Compound	Symmetry	Theory	Remark	Result	measured
KBe2(BO3)F2	R32	GW (G0W0@r2SCAN)	-	calculated least direct gap 10.14 eV; quasiparticle weight at valence top 0.83; quasiparticle weight at conduction bottom 0.90	optical gap 9.7 eV (7 K, lowest)
Ba$_{2}$V$_{3}$HP$_{6}$O$_{22}$	No. 2	HSE06	-	calculated least direct gap 3.17 eV	-
Cs$_{3}$Ce$_{2}$DyS$_{6}$	No. 12	HSE06	4f levels left out	calculated least direct gap 2.81 eV	-
CuReF6	Cc	HSE06	-	calculated least direct gap 2.19 eV	-
K$_{6}$O(PO$_{4}$)Cl	No. 216	HSE06	-	calculated least direct gap 3.31 eV; calculated band gap with spin-orbit coupling 3.25 eV	-
C$_{5}$H$_{7}$N$_{3}$S	No. 14	HSE06	-	calculated least direct gap 4.94 eV; calculated band gap with spin-orbit coupling 4.94 eV	-
Mn(OH)F	No. 160	HSE06	-	calculated least direct gap 4.04 eV	-
AgMgPdF$_{6}$	No. 15	HSE06	-	calculated least direct gap 1.73 eV	-